First-principles data

1. Bi₂GeTe₄ (space group R3̄m): r2SCAN+rVV10 formation enthalpy -0.2 eV atom⁻¹; vs expt.: formation enthalpy -149.8 kJ/mol (powder, 298 K, EMF of concentration cells)
2. Na₃ScTiS₅ (space group Cm): vdW-DF3-opt2 formation enthalpy -1.5 eV atom⁻¹
3. ScTi₂H₄ (space group Fd3̄m): DFT (PBEsol) formation enthalpy -0.5 eV atom⁻¹
4. BaCdH4 (space group P21/m): DFT (PBEsol) formation enthalpy -0.3 eV atom⁻¹
5. YSF (space group P63/mmc): r2SCAN+D3 formation enthalpy -3.3 eV atom⁻¹
6. PbCrO4 (space group P21/c): r2SCAN meta-GGA formation enthalpy -1.8 eV atom⁻¹; vs expt.: formation enthalpy -1.628 eV/atom (single crystal, 298 K)
7. RbCaZrF₇ (space group Cmcm): r2SCAN meta-GGA formation enthalpy -4.0 eV atom⁻¹
8. RbNaPtP2 (space group Cmcm): DFT (PBE) formation enthalpy -0.5 eV atom⁻¹
9. Rb₂VCl₄ (space group Cmcm): r2SCAN+rVV10 formation enthalpy -2.1 eV atom⁻¹
10. LaU₂Se₄ (space group I4̄2d): DFT (PBE) formation enthalpy -1.4 eV atom⁻¹
11. ordered Sr₀.₅Ca₀.₅FeO₂ (space group P4/mmm): r2SCAN+U+rVV10 formation enthalpy -2.3 eV atom⁻¹
12. PaO₂F (space group P2₁/c): r2SCAN+rVV10 formation enthalpy -3.9 eV atom⁻¹
13. CsRuP (space group P4/nmm): DFT (PBE) formation enthalpy -0.6 eV atom⁻¹
14. LiGaSe2 (space group Pna21): DFT (PBE) formation enthalpy -0.9 eV atom⁻¹
15. Ti₃Ru₃Ge₂P (space group P6̄2m): r2SCAN meta-GGA formation enthalpy -0.8 eV atom⁻¹
16. V₂O₅ (space group I4₁): r2SCAN+U formation enthalpy -2.2 eV atom⁻¹; vs expt.: V2O5 (Pmmn): formation enthalpy -370.6 kcal/mol (298.15 K)
17. LuCrO₃ (space group R3c): r2SCAN+U formation enthalpy -3.1 eV atom⁻¹
18. SmCuP2 (space group I4/mmm): DFT (PBE) formation enthalpy -0.9 eV atom⁻¹
19. Cs₂NaAlF₆ (space group Fm3̄m), no spin: r2SCAN meta-GGA formation enthalpy -3.4 eV atom⁻¹
20. Sr₂MnUO₆ (space group Fm3̄m): r2SCAN+U formation enthalpy -3.0 eV atom⁻¹
21. ordered In₁.₅Al₀.₅HTe₂ (space group P2/m): r2SCAN meta-GGA formation enthalpy -0.3 eV atom⁻¹
22. TlHgF₃ (space group Pnma): r2SCAN+rVV10 formation enthalpy -1.7 eV atom⁻¹
23. (AsBr₃)₂(As₄O₄Se₂) (space group C2): r2SCAN+D4 formation enthalpy -0.6 eV atom⁻¹
24. NaVBr3 (space group Cmcm): r2SCAN+rVV10 formation enthalpy -1.4 eV atom⁻¹
25. CuMnO₂ (space group C2/m): r2SCAN meta-GGA formation enthalpy -1.5 eV atom⁻¹
26. LaCoSiH (space group P4/nmm): r2SCAN meta-GGA formation enthalpy -0.7 eV atom⁻¹
27. SrCaNCl (space group R3̄m): r2SCAN+rVV10 formation enthalpy -1.8 eV atom⁻¹
28. 2H-NbTe2 (space group P63/mmc): r2SCAN+rVV10 formation enthalpy -0.5 eV atom⁻¹
29. CaMnSn (space group P4/nmm): DFT (PBE) formation enthalpy -0.3 eV atom⁻¹
30. CsH (space group I4/mcm): r2SCAN meta-GGA formation enthalpy -0.2 eV atom⁻¹; vs expt.: CsH (Fm-3m): formation enthalpy -56 kJ/mol, or -0.29 eV/atom
31. CaBe₂N₂ (space group I4/mcm): r2SCANh formation enthalpy -1.3 eV atom⁻¹
32. BiHfSbO6 (space group P312): r2SCANh formation enthalpy -2.2 eV atom⁻¹